Calculated properties

Task: estimate the HSE06 result for trigonal RbYSe2O8 (space group P-3m1).
Answer: calculated direct band gap 6.17 eV and calculated E_gap with SO coupling 6.10 eV

Task: estimate the r²SCAN result for tetragonal Co9CeGe4 (space group I4/mcm) (remark: the magnetic order is undecided).
Answer: net magnetic moment μ 0.99 μB per atom

Task: estimate the r²SCAN result for alpha-MnAs (space group P63/mmc).
Answer: enthalpy of formation -0.45 eV/atom
Experimentally, it has a formation enthalpy of -57.7 kJ/mol (NiAs type, 298 K).

Q: What does r²SCAN give for orthorhombic BaGe6N8 (3 0 1) (space group Imm2)?
A: The surface energy γ is 1.49 J m-2.

Q: What does r²SCAN give for orthorhombic Sc2TeS2 (space group Immm)?
A: The enthalpy of formation is -1.93 eV/atom.

Q: What does r²SCAN+rVV10 give for zincblende MgSe?
A: The κL along a at 300 K (BTE, r2SCAN) is 25.40 W/mK, the lattice thermal cond. κ_latt ∥ b (T = 300 K, r2SCAN, Boltzmann eq.) is 25.40 W/mK, the phonon thermal conductivity along the c axis at 300 K from r2SCAN Boltzmann transport calculations is 25.40 W/mK, the mean free path above which phonons carry half of the heat at 300 K (Boltzmann transport, r²SCAN) is 84.0 nm, the isotopically pure average lattice thermal conductivity at 300 K (r2SCAN, BTE) is 27.94 W/mK and the fractional four-phonon contribution to the inverse lifetime of heat-carrying phonons at 300 K from Boltzmann transport theory at the r2SCAN level is 16.3 %.

Task: estimate the r²SCAN+rVV10 result for rhombohedral TlBS2 (01-12) (space group R-3m).
Answer: surface energy γ 0.31 J m-2

Task: estimate the r²SCAN result for monoclinic ordered ZnTe0.5S0.5 (space group Cm).
Answer: volume 23.7 Å³ per atom

Q: What does r²SCAN+rVV10 give for tetragonal Ga2GeSe (1 1 0) (space group I-42d)?
A: The surface energy γ is 0.76 J m-2.

Task: estimate the r²SCAN result for orthorhombic AlZnAg2 (space group Pmm2).
Answer: spin polarization of the current (negative for minority spin) 0.00 %, smallest principal value of the plasma frequency tensor 7.19 eV, ωp (maximum over directions) 8.40 eV, resistivity–mean free path product 10.1 10⁻¹⁶ Ω m², resistivity–mean free path product along the most favorable axis 8.8 10⁻¹⁶ Ω m² and resistivity × electron MFP, worst axis 11.5 10⁻¹⁶ Ω m²

Task: estimate the HSE06 with independent particles, at 589 nm result for orthorhombic TiBi2O5 (space group Cmc21) (wavelength: 589).
Answer: real part of the refractive index at 589 nm from HSE06 bands (provided the direct gap exceeds the photon energy) 2.22 and birefringence Δn at 589 nm from the HSE06 band structure (for a photon energy below the direct gap) 0.019

Q: What does r²SCAN give for orthorhombic CrV2Ti (0 1 2) (space group Immm)?
A: The surface energy γ is 2.11 J m-2.

Q: What does HSE06+D3 give for orthorhombic HfPbS3 (space group Pnma)?
A: The calculated bandgap is 1.80 eV.

Q: What does r²SCAN give for tetragonal AgCu7 (space group P4/mmm)?
A: The bulk modulus K is 152 GPa.

Q: What does r²SCAN+rVV10 give for hexagonal CaOHCl (10-13) (space group P63mc)?
A: The surface energy γ is 0.64 J m-2.

Q: What does PBE0 give for monoclinic ZrLi2O3?
A: The calculated bandgap is 6.35 eV.
In experiments on ZrLi2O3 (C2/c), the smallest direct gap is 5.5 eV (powder, UV-vis diffuse reflectance).

Task: estimate the r²SCAN+rVV10 result for Hg5Re2O10 (space group P21/c).
Answer: calculated direct band gap 2.00 eV

Q: What does HSE06 with 32% exact exchange give for monoclinic Zn2MgSe3 (space group Cc) (share: 32)?
A: The HSE06 band gap with 32% exact exchange is 3.10 eV.

Q: What does r²SCAN+rVV10, at 300 K with vibrations give for alpha-SnO (space group P4/nmm)?
A: The r2SCAN volume at 300 K including vibrational effects is 17.48 Å³ per atom.
Experiment gives SnO (P4/nmm) a volume of 18.13 Å³/atom (296 K, diffraction).

Task: estimate the r²SCAN+DMFT at 600 K with J = 1.1 eV and a fixed double counting, paramagnetic, with an assumed rate for phonons result for Heusler GaMnCo2 (j: 1.1, double counting: fixed, bands: r2scan, kelvin: 600).
Answer: DMFT resistivity in the paramagnetic state at 600 K 148 uOhm cm and paramagnetic DMFT Seebeck coefficient at 600 K 13 μV/K

Task: estimate the r²SCAN result for rhombohedral Ru3TaSc3 (space group R3m).
Answer: volume 17.7 Å³ per atom

Task: estimate the r²SCAN, for the best-conducting or the mean polarisation result for NdPtGa3 (space group I-4m2) (remark: above a zero of ε1 at 1.47 eV that is too damped to count).
Answer: lowest plasmon energy for the electric field along the most conductive direction or averaged over directions 14.59 eV

Q: What does r²SCAN give for rhombohedral AlPrO3 (space group R-3c) (remark: 4f levels left out)?
A: The calculated bandgap is 4.48 eV.

Q: What does r²SCAN+rVV10 give for tetragonal Al2CS (space group I-42d)?
A: The enthalpy of formation is -0.73 eV/atom.

Q: What does r²SCAN give for orthorhombic PrGeSi (space group Imma)?
A: The volume is 22.3 Å³ per atom.

Task: estimate the Boltzmann equation in PET-MAD, on a structure that the potential relaxed and DFT didn't result for La3Ga5O12 (space group Ia-3d) (temperature: 300).
Answer: ratio of coherences' conductivity κC to total lattice thermal conductivity at 300 K (Boltzmann equation, machine-learned force field) 11.59 %, 4ph share of the total scattering rate of heat-carrying phonons at 300 K (phonon BTE with an ML potential) 2.3 %, mean free path above which phonons carry half of the heat at 300 K (Boltzmann transport, machine-learned potential) 206.4 nm, κ_lat (a axis, 300 K, MLIP-BTE) 6.83 W/mK, lattice thermal conductivity κb at 300 K from BTE calculations with an ML potential 6.83 W/mK and c-axis κ_lat at 300 K from Boltzmann transport with a machine-learned force field 6.83 W/mK

Task: estimate the r²SCAN+rVV10 result for orthorhombic TaZn2N3 (space group Cmc21).
Answer: calculated bandgap 2.63 eV
Measurements on TaZn2N3 (alloy, P63mc) find a band gap of 2.4 eV (film, UV-Vis absorption).

Task: estimate the HSE06 result for Cu2HgIn2S5 (space group Cm).
Answer: calculated direct band gap 0.80 eV, calculated density 5.32 g/cc and energy above the convex hull of competing phases 10 meV per atom

Q: What does optB86b-vdW give for monoclinic AgS (space group C2/m)?
A: The net magnetic moment μ is 0.00 μB per atom.

Q: What does r²SCAN, for the best-conducting or the mean polarisation give for perovskite AlTi3C (remark: above a zero of ε1 at 0.56 eV that is too damped to count)?
A: The lowest plasmon energy for the electric field along the most conductive direction or averaged over directions is 17.03 eV.

Q: What does HSE06 give for tetragonal InHg2AgTe4 (space group I-42m)?
A: The calculated direct band gap is 0.47 eV.

Q: What does r²SCAN+rVV10 give for monoclinic ordered Cs1.5Na0.5S (space group P21/m)?
A: The bulk modulus K is 21 GPa.